Calculated properties

We ran PBE on rhombohedral ordered Ga0.5Al0.5As0.5Sb0.5 (space group R3m) (biaxial ε∥ = +0.8%, (0001) plane) and found that its calculated smallest valence-to-conduction band gap at the same k-point is 0.220 eV.
When monoclinic ordered W0.75Mo0.25Se1.5Te0.5 (space group Pm) (biaxial ε∥ = -1.6%, (001) plane) is calculated with HSE06@PBE, the calculated smallest valence-to-conduction band gap at the same k-point is 1.317 eV.
When HfO2 (space group P42/nmc) (+3% shear strain between [001] and [100]) is calculated with GW (G₀W₀@PBE), the calculated smallest valence-to-conduction band gap at the same k-point is 6.444 eV. When unstrained HfO2 (phase not stated) is measured, the smallest direct gap is 5.9 eV.
When Sc2SeTe2 (space group R3m) is calculated with LDA, the calculated smallest valence-to-conduction band gap at the same k-point is 0.970 eV.
When trigonal InAl2P3 (space group P3m1) (biaxial ε∥ = -3.6%, (0001) plane) is calculated with GW (G₀W₀@PBE), the calculated smallest valence-to-conduction band gap at the same k-point is 2.471 eV.
We ran HSEsol on CaPbZr2O6 (space group I-42m) and found that its calculated smallest valence-to-conduction band gap at the same k-point is 4.405 eV.
When MgCdTe2 (space group P-4m2) is calculated with PBE, the calculated smallest valence-to-conduction band gap at the same k-point is 1.534 eV.
When trigonal HfSnSi2O8 (space group P3) (under 4 GPa pressure) is calculated with HSE06@PBE, the calculated smallest valence-to-conduction band gap at the same k-point is 5.429 eV.
When orthorhombic TaVO5 (space group Pnma) is calculated with BLYP, the calculated smallest valence-to-conduction band gap at the same k-point is 2.158 eV.
We ran PBE+D3(BJ) on orthorhombic Cs2HgTe2 (space group Pbam) and found that its calculated smallest valence-to-conduction band gap at the same k-point is 1.825 eV.
When rhombohedral AlGaZnO4 (space group R3m) is calculated with LDA, the calculated smallest valence-to-conduction band gap at the same k-point is 1.958 eV.
When trigonal ordered Ge0.75Sn0.25 (space group P-3m1) ((0001) plane strained biaxially by +1.6%, remaining dimensions unchanged) is calculated with PBE0 (remark: doubtful: the step to a band edge, which was taken from another method's bands, may not hold here), the calculated smallest valence-to-conduction band gap at the same k-point is 0.625 eV.
When orthorhombic KScHf2O6 (space group Amm2) (lattice fixed to that of KScTi2O6) is calculated with r2SCAN, the calculated smallest valence-to-conduction band gap at the same k-point is 4.398 eV.
We ran GW (G₀W₀@PBE) on rhombohedral ordered Ge0.25Si0.75 (space group R3m) (biaxial ε∥ = +2%, (0001) plane) and found that its calculated smallest valence-to-conduction band gap at the same k-point is 1.200 eV.
We ran TASK on M'-yttrium tantalate (under 7.5 GPa pressure) and found that its calculated smallest valence-to-conduction band gap at the same k-point is 5.425 eV. Measurements on YTaO4 (C2/c) at ambient pressure find an optical gap of 5.0 eV (single crystal, absorption edge from Tauc plots of polarized transmittance).
We ran SCAN on orthorhombic ordered In0.5Al0.5P0.5As0.5 (space group Pmm2) (under 1.5 GPa pressure) and found that its calculated smallest valence-to-conduction band gap at the same k-point is 1.629 eV.
When monoclinic K2Hg3Ge2S8 (space group C2) is calculated with PBE0@PBE, the calculated smallest valence-to-conduction band gap at the same k-point is 3.752 eV.
When rhombohedral lead titanate (space group R3m) is calculated with PBE0, the calculated smallest valence-to-conduction band gap at the same k-point is 4.147 eV.
We ran PBE+D3(BJ) on tetragonal MgSnO2 (space group P4/nmm) and found that its calculated smallest valence-to-conduction band gap at the same k-point is 1.740 eV.
We ran GW (G₀W₀@PBEsol) on hexagonal boron nitride (space group P-6m2) and found that its calculated smallest valence-to-conduction band gap at the same k-point is 6.129 eV. Measurements on BN (hexagonal (h-BN), P63/mmc) find a smallest direct gap of 6.45 eV (film, doped, 300 K, photocurrent excitation spectroscopy).
When monoclinic ordered Sn0.5Ge0.5S0.25Te0.75 (space group Cm) is calculated with TASK, the calculated smallest valence-to-conduction band gap at the same k-point is 0.941 eV.
We ran HSE06 on a free-standing 2D crystal of tin diselenide (lattice fixed to that of SnS2) and found that its calculated smallest valence-to-conduction band gap at the same k-point is 1.780 eV.
When Li3SrScTe4 (space group P-43m) is calculated with LDA, the calculated smallest valence-to-conduction band gap at the same k-point is 1.979 eV.
We ran HSE06 on monoclinic ordered In0.25Al0.75P0.5As0.5 (space group Pm) and found that its calculated smallest valence-to-conduction band gap at the same k-point is 1.821 eV.